Simulation summary

[DFT (PBE)] CoNi₃Si₈ in R3̄m, (0001) plane strained biaxially by +1%: volume = 13.4 Å³/atom
[PBE+D3] aluminium nitride (AlN) in F4̄3m: volume = 10.5 Å³/atom; vs experiment: AlN (P63mc): volume = 10.43 Å³/atom (diffraction)
[r2SCAN meta-GGA] AlLa₂LuO₆ in P6̄m2: volume = 14.9 Å³/atom
[PET-OMat-S (machine-learned potential)] N₃NbTa₂ in Pmm2: volume = 11.6 Å³/atom
[DFT-LDA] IrMo₄Nb₂Pt in Pm, ε_[010] = -1.6%, uniaxial: volume = 15.3 Å³/atom
[optB88-vdW] S₂Se₂TaW in P6̄m2: volume = 20.6 Å³/atom
[r2SCAN+D3(BJ)-ATM] Bi₃SeTe₂ in P3̄m1: volume = 33.4 Å³/atom
[SevenNet-0 (machine-learned potential)] InGaAlN3 in P3m1: volume = 12.8 Å³/atom
[DFT (PBEsol)] MoO₆W in P4cc, (001) plane strained biaxially by +0.5%: volume = 13.5 Å³/atom
[rev-vdW-DF2] tetragonal FeTe in P4/nmm: volume = 21.1 Å³/atom; vs experiment: FeTe (P63/mmc): volume = 17.67 Å³/atom (diffraction)
[PET-OMat-S (machine-learned potential)] Mo₂NiPt₄Si₅ in Pm, ε_[001] = -2%, uniaxial: volume = 14.8 Å³/atom
[PET-OMAD-S (machine-learned potential)] La-123 (LaBCO), ε_[001] = +1%, uniaxial: volume = 13.6 Å³/atom
[DFT (PBE)] Cl₆Na₂WZr in P3̄m1: volume = 26.0 Å³/atom
[PET-OMAD-S (machine-learned potential)] gamma-Nb4N3 in I4/mmm, -2.4% biaxial strain in the (001) plane: volume = 11.3 Å³/atom
[r2SCAN meta-GGA] AsCNb₂ MAX phase: volume = 14.4 Å³/atom
[rigid-ion Morse (force field)] cubic BaSnO3 in Pm-3m, -2% biaxial strain in the (111) plane: volume = 13.7 Å³/atom; vs experiment: unstrained BaSnO3 (Pm-3m): volume = 13.87 Å³/atom (diffraction)
[DFT-LDA] BiGeSbTe₄ in R3m: volume = 30.4 Å³/atom
[DFT (PBE)] Co₃LaSi₂ in P6/mmm: volume = 14.6 Å³/atom
[optB88-vdW] YReOs2Si2 in Cmmm: volume = 16.7 Å³/atom
[DFT (PBE)] CdO₆Sn₂Zn in R3, (0001) plane strained biaxially by -0.8%: volume = 12.6 Å³/atom
[PET-OMat-S (machine-learned potential)] spinel copper cobalt sulfide, (001) plane strained biaxially by +0.8%: volume = 15.3 Å³/atom; vs experiment: unstrained CuCo2S4 (Fd-3m): volume = 15.14 Å³/atom (diffraction)
[DFT (PBEsol)] HfO₄Sn in Pmma, (100) plane strained biaxially by -3%: volume = 19.5 Å³/atom
[DFT (PBEsol)] Al₂AsP in P3m1, (112̄0) plane strained biaxially by -1.5%: volume = 21.2 Å³/atom
[r2SCAN meta-GGA] strontium magnesium tungstate (Sr₂MgWO₆) in Fm3̄m: volume = 12.4 Å³/atom